At the r2SCAN meta-GGA level, a selenium atom occupying a bromine lattice site in a sheet of Sc2O2ClBr (1-in-4 replacement) shows a net spin moment of the cell of 1 μB and a largest spin moment on one atom of 0.654 μB. According to GGA-PBEsol, a lutetium atom occupying a hafnium lattice site in Mg2HfSnO6 [R3] (1-in-4 replacement) has a substitution energy of 2.9 eV. According to r2SCAN meta-GGA, Si substituting for As in Pa3As4 [I-43d] (1 in 16) has a lattice constant a of 8.557 Å, a mean distance from the doped site to its 9 nearest neighbours of 3.027 Å and a change in volume per atom of -0.190 %. At the r2SCAN meta-GGA level, a titanium atom occupying a cobalt lattice site in cubic Laves phase TaCo2 (6.25% Ti-doped) shows a density of states within about 0.4 eV of the Fermi level of 1.026 states/eV per atom, a spin polarisation near the Fermi level of 0.25 %, a net spin moment of the cell of 23.27 μB and a largest spin moment on one atom of 1.516 μB. According to HISS, the (1 1 0) surface of RaSrCdSb2 [Cmc21] (9.4 Å thick film) has an ionization potential of 3.3 eV. According to MACE-MPA-0 (machine-learned potential), SrRh2Ga2 [P4/nmm] has a shear modulus (Hill average) of 26.98 GPa, a Young's modulus (Hill average) of 72.91 GPa, an elastic constant C11 of 118.5 GPa, an elastic constant C12 of 52.20 GPa, an elastic constant C13 of 71.73 GPa and an elastic constant C33 of 107.8 GPa. According to r2SCAN+SOC, the (0 0 1) surface of Cs4CaF5 [I4/m] (4.5 Å thick film) has a surface energy of 0.2 J/m². According to r2SCAN meta-GGA, a film, in (001) orientation, of Ni2PtF8 (thickness: approx. 8 Å, indexing: ordered cell, substitution: H for outermost F) has an electron affinity of 4.3 eV. At the AM05 level, a tungsten atom occupying a silver lattice site in AgAlTe2 (silver aluminium telluride) [I-42d] (1-in-8 replacement) (remark: doubtful: a missing or small moment may come from starting with too little spin, or none) shows a net spin moment of the cell of 0.976 μB and a largest spin moment on one atom of 0.544 μB. According to DD-r2SCANH, Sc substituting for Lu in Lu2C3N6 [R-3c] (1 in 8) has a calculated widest gap near the Fermi level of 6.351 eV and a calculated gap between filled and empty levels of 6.351 eV. According to r2SCAN meta-GGA, LaYTa2O8 [C2] has a mean distance from Y to its 8 nearest neighbours of 2.396 Å and a mean distance from La to its 8 nearest neighbours of 2.478 Å. At the r2SCAN meta-GGA level, the (1 1 0) surface of double perovskite CaHe2ZrF6 (6.0 Å thick film) shows an ionization potential of 9.5 eV. According to HSE06 hybrid DFT, fergusonite lanthanum orthoniobate has a calculated widest gap near the Fermi level of 5.465 eV and a calculated gap between filled and empty levels of 5.465 eV. Measurements on LaNbO4 (C2/c) find a band gap of 4.35 eV (monoclinic fergusonite, powder, UV-vis diffuse reflectance). According to rVV10, a two-dimensional structure of InGa5Te3Se3 [Cm] (layer number N = 1) (remark: doubtful) has an electron affinity of 4.0 eV. According to GGA-PBEsol, the (1 1 1) surface of MnIr3 [Pm-3m] (4.4 Å thick film) has a surface energy of 2.7 J/m². At the AM05 level, a phosphorus atom occupying an oxygen lattice site (site 1 of 2) in Mg2ScNbO6 [R3] (1-in-24 replacement) shows a net spin moment of the cell of 1 μB and a largest spin moment on one atom of 0.608 μB.